First-principles data

NaHgNpCl6 (space group P312) / r2SCAN+rVV10 shifted to the HSE06 gap / calculated onset above band gap 0.34 eV / onset of direct absorption at 10 per μm 1.07 eV / direct absorption at 589 nm 0.00 per μm / efficiency of an ideal solar cell 0.5 μm thick by direct absorption 9.8 %
SrRh3Sn2 (space group P6/mmm) / r²SCAN / electrons per atom (filled shells, Rh 4d) 8.6 / band centre from the Fermi level (filled shells, Rh 4d) -2.07 eV / electrons per atom (filled shells, Sn 5s) 1.4 / band centre from the Fermi level (filled shells, Sn 5s) -8.06 eV / electrons per atom (filled shells, Sn 5p) 2.7 / band centre from the Fermi level (filled shells, Sn 5p) -3.36 eV
Cu3F2O6Se2 (space group C2/m) / r2SCAN+rVV10 / electron mass (along b) 5.1 m_e / electron mass (at 7° from [10−1]) 40 m_e
Nb3Sn2Ti2 (space group C2/m) / r²SCAN / mean interband ε2 from 800 to 2500 nm 43
CMo3Re2 (space group P4132) / r²SCAN / interband ε2 (3 eV) 23 / interband ε2 (5 eV) 15
Ni9O10 (space group P-1) / r2SCAN+U shifted to the HSE06 gap / refractive index at 589 nm (at 13° from c) 2.47 / refractive index at 589 nm (at 21° from a) 2.98 / refractive index at 589 nm (at 34° from b) 3.28
VO(HPO4)·4H2O (space group P-1) / HSE / sizes of the largest moments within atomic spheres (V) 0.72 μB / sizes of the largest moments within atomic spheres (O) 0.12 μB
Au2GeP2 (space group C2/m) / r²SCAN / colour CIELAB (L*) 72 / colour CIELAB (a*) 1 / colour CIELAB (b*) 0.00 / colour CIELAB (C*) 1
C3S3Sc4Ti2 (space group C2/c) / r²SCAN / plasma frequency 3.16 eV / rms Fermi velocity 4.08 ×10⁵ m/s / resistivity times mean free path 20.8 ×10⁻¹⁶ Ω m² / lowest plasma frequency 0.61 eV / highest plasma frequency 3.91 eV / resistivity times mean free path along best axis 13.7 ×10⁻¹⁶ Ω m²
C12H16CdN2O10 (space group P-1) / r2SCAN+rVV10 / volume 8.8 Å³/atom [experiment: volume 9.41 Å³/atom (296 K, diffraction)]
CoFeMn6 (space group P4/mmm) / r²SCAN / states at the Fermi level per eV per atom of its element (Mn 3d) 0.30 / states at the Fermi level per eV per atom of its element (Fe 3d) 0.27 / states at the Fermi level per eV per atom of its element (Co 3d) 0.12
Na2Cu3(SeO3)4·4H2O (space group P21/c) / r²SCAN / electron mass (along a) 28 m_e
AuPd6Sn (space group C2/m) / r²SCAN / resistivity times mean free path along worst axis 12.0 ×10⁻¹⁶ Ω m²
Al12Ca3Rh4 (space group P63/mmc) / r²SCAN / bulk modulus 114 GPa
Br6InK2Na (space group P21/c) / r2SCAN+rVV10 shifted to the HSE06 gap / onset of direct absorption at 1 per μm 3.92 eV / calculated onset above band gap 0.10 eV / onset of direct absorption at 10 per μm 4.23 eV / direct absorption at 589 nm 0.00 per μm / efficiency of an ideal solar cell 0.5 μm thick by direct absorption 0.1 %
mercury(II) arsenate (Hg3(AsO4)2) (space group P21/c) / r2SCAN shifted to the HSE06 gap / refractive index at long wavelengths 1.98 / electronic permittivity 3.90 / refractive index at 589 nm 2.04 / birefringence at long wavelengths 0.065 / birefringence at 589 nm 0.071 / Abbe number 20
BaFS2Sb (space group P4/nmm) / r²SCAN / electrons per atom (filled shells, Ba 5p) 6.0 / band centre from the valence band top (filled shells, Ba 5p) -11.76 eV / electrons per atom (filled shells, Sb 5s) 1.9 / band centre from the valence band top (filled shells, Sb 5s) -8.57 eV / electrons per atom (filled shells, Sb 5p) 2.0 / band centre from the valence band top (filled shells, Sb 5p) -3.50 eV
Ni3Pt (space group Pmmm) / r²SCAN / interband ε2 (0.5 eV) 65 / interband ε2 (0.75 eV) 40 / interband ε2 (1 eV) 37 / interband ε2 (1.25 eV) 37 / interband ε2 (1.5 eV) 33 / interband ε2 (2 eV) 22
K4Pa3UN8 (space group R-3m) / r²SCAN / hole mass (along c) 38 m_e
Ca3Cu2In4 (space group C2/m) / r²SCAN / permittivity at 633 nm (ε1) -12 / permittivity at 633 nm (ε2) 21
Ag4Ca3Si4 (space group Immm) / r²SCAN / reflectance (450 nm) 38 % / reflectance (550 nm) 41 % / reflectance (633 nm) 44 % / reflectance (650 nm) 45 %
Rb2NaCaBr5 (space group Cmc21) / r2SCAN+rVV10 shifted to the HSE06 gap / onset of direct absorption at 1 per μm 5.43 eV / calculated onset above band gap 0.08 eV / onset of direct absorption at 10 per μm 6.35 eV / direct absorption at 589 nm 0.00 per μm / efficiency of an ideal solar cell 0.5 μm thick by direct absorption 0.0 %
C6H7N3O (space group C2/c) / r2SCAN+rVV10 / energy above hull 228 meV/atom / cohesive energy 4.82 eV/atom / density 1.55 g/cm³
Ba5In2Bi6 (space group Pbam) / r2SCAN+rVV10 / states at Fermi level with spin-orbit coupling 0.07 per eV per atom